Computed values

r²SCAN gives hexagonal Tc3C [#194] a V/N of 12 Å³ per atom.

In the lab, HfGeTe4 (Cmc21) shows a volume of 29.03 Å³/atom (290 K, diffraction). r²SCAN gives orthorhombic HfGeTe4 [#31] a V/N of 33 Å³ per atom.

r²SCAN gives rhombohedral LiZnGaS2 [#160] a V/N of 19 Å³ per atom.

PBEsol gives orthorhombic Ba2Sr2Sn3Si [#44] a V/N of 34 Å³ per atom.